First-principles data

Dy2Co3Ga9 (Cmcm) by DFT-PBE -> unit-cell parameter a 12.74 Å, cell length b 7.390 Å, c-axis length 9.427 Å
NiS (Fm-3m) by DFT-PBEsol -> unit-cell parameter a 4.656 Å, density ρ 5.972 g cm⁻³, mean nearest-neighbor separation 2.328 Å, shortest Ni–neighbor distance in the first coordination shell 2.328 Å, longest Ni–neighbour distance in the first coordination sphere 2.328 Å [lab value: NiS (millerite, R3m): density = 5.3 g/cm³]
lithium iron nitride Li₃FeN₂ (Ibam, orthorhombic), under uniaxial strain of -1% in the [010] direction by DFT-PBEsol -> unit-cell parameter a 4.756 Å, cell length b 9.305 Å, c-axis length 4.616 Å, density ρ 3.404 g cm⁻³, mean nearest-neighbor separation 1.970 Å, shortest N–neighbor distance in the first coordination shell 1.885 Å [lab value: Li3FeN2 (Ibam): a = 4.872, b = 9.677, c = 4.792 Å (powder, X-ray diffraction, on the paper's own axes)]
Mn-Fe-Pt-Ni compound MnFePtNi₉ (P4mm, tetragonal), (110) in-plane biaxial strain of -1% by DFT-PBE -> unit-cell parameter a 3.588 Å, c-axis length 10.67 Å, density ρ 10.09 g cm⁻³, mean nearest-neighbor separation 2.495 Å, shortest Fe–neighbor distance in the first coordination shell 2.477 Å, longest Fe–neighbour distance in the first coordination sphere 2.559 Å
Ge₃Sn₂SiN₈ (Pm, monoclinic), under uniaxial strain of +1% in the [100] direction by DFT-PBEsol -> unit-cell parameter a 8.252 Å, cell length b 3.151 Å, c-axis length 8.242 Å, density ρ 5.274 g cm⁻³, mean nearest-neighbor separation 1.836 Å, shortest Ge–neighbor distance in the first coordination shell 1.827 Å
W2S3Te (Imm2), +1% uniaxial strain along [100] by PBE+D3(BJ) -> unit-cell parameter a 3.267 Å, cell length b 25.79 Å, c-axis length 5.549 Å, density ρ 8.404 g cm⁻³, mean nearest-neighbor separation 2.456 Å, shortest Te–neighbor distance in the first coordination shell 2.703 Å
tungsten molybdenum telluride W₃MoTe₈ (Pm, monoclinic), under 8 GPa pressure by PBE+D3(BJ) -> unit-cell parameter a 6.170 Å, cell length b 3.405 Å, c-axis length 12.62 Å, density ρ 10.45 g cm⁻³, mean nearest-neighbor separation 2.701 Å, shortest W–neighbor distance in the first coordination shell 2.679 Å
GaAl₃Ta₂Sc₂Si₄ (C2, monoclinic) by DFT-PBE -> unit-cell parameter a 9.108 Å, cell length b 8.620 Å, c-axis length 5.074 Å, density ρ 5.961 g cm⁻³, mean nearest-neighbor separation 2.678 Å, β (conventional cell) 91.32 degrees
Sr2InCrO5 (Ima2) by PBE+U -> unit-cell parameter a 16.20 Å, cell length b 5.770 Å, c-axis length 5.617 Å
hafnium zirconium nitride HfZr₃N₄ (P4/mmm, tetragonal), (001) in-plane biaxial strain of -1.2% by DFT-PBE -> unit-cell parameter a 3.202 Å, c-axis length 9.207 Å, density ρ 8.940 g cm⁻³, mean nearest-neighbor separation 2.264 Å, shortest Hf–neighbor distance in the first coordination shell 2.264 Å, longest Hf–neighbour distance in the first coordination sphere 2.270 Å
Mg-Sc-Ta compound Mg₂ScTa (Pmm2, orthorhombic) by DFT-PBEsol -> unit-cell parameter a 2.901 Å, cell length b 5.275 Å, c-axis length 5.258 Å, density ρ 5.665 g cm⁻³, mean nearest-neighbor separation 2.901 Å, shortest Ta–neighbor distance in the first coordination shell 2.901 Å
CdI2-type HfS₂, (0001) in-plane biaxial strain of +3% by PBE+D3(BJ) -> unit-cell parameter a 3.713 Å, c-axis length 5.671 Å, density ρ 5.949 g cm⁻³, mean nearest-neighbor separation 2.564 Å, shortest S–neighbor distance in the first coordination shell 2.564 Å, longest S–neighbour distance in the first coordination sphere 2.564 Å [lab value: unstrained HfS2 (CdI2 type, P-3m1): a = 3.625, c = 5.846 Å; unstrained HfS2 (hexagonal, P-3m1): density = 6 g/cm³]
ZrNbSi₂O₈ (I4̄m2, tetragonal), (110) in-plane biaxial strain of -3% by DFT-PBEsol -> unit-cell parameter a 6.630 Å, c-axis length 5.746 Å, density ρ 4.854 g cm⁻³, mean nearest-neighbor separation 1.703 Å, shortest Zr–neighbor distance in the first coordination shell 2.145 Å, longest Zr–neighbour distance in the first coordination sphere 2.199 Å
tungsten molybdenum selenide W₃MoSe₈ (Imm2, orthorhombic), (001) in-plane biaxial strain of -1% by PBE+D3(BJ) -> unit-cell parameter a 3.248 Å, cell length b 25.28 Å, c-axis length 5.697 Å, density ρ 9.081 g cm⁻³, mean nearest-neighbor separation 2.528 Å, shortest Se–neighbor distance in the first coordination shell 2.523 Å
GeSiO4 (C2), +3% biaxial strain in the (010) plane by DFT-PBE -> unit-cell parameter a 9.266 Å, cell length b 5.078 Å, c-axis length 8.745 Å, density ρ 2.659 g cm⁻³, mean nearest-neighbor separation 1.685 Å, shortest O–neighbor distance in the first coordination shell 1.624 Å
cobalt nickel silicide Co₃NiSi₈ (C2/m, monoclinic), (100) in-plane biaxial strain of +3% by DFT-PBEsol -> unit-cell parameter a 12.27 Å, cell length b 3.877 Å, c-axis length 6.714 Å, density ρ 4.869 g cm⁻³, mean nearest-neighbor separation 2.300 Å, shortest Co–neighbor distance in the first coordination shell 2.281 Å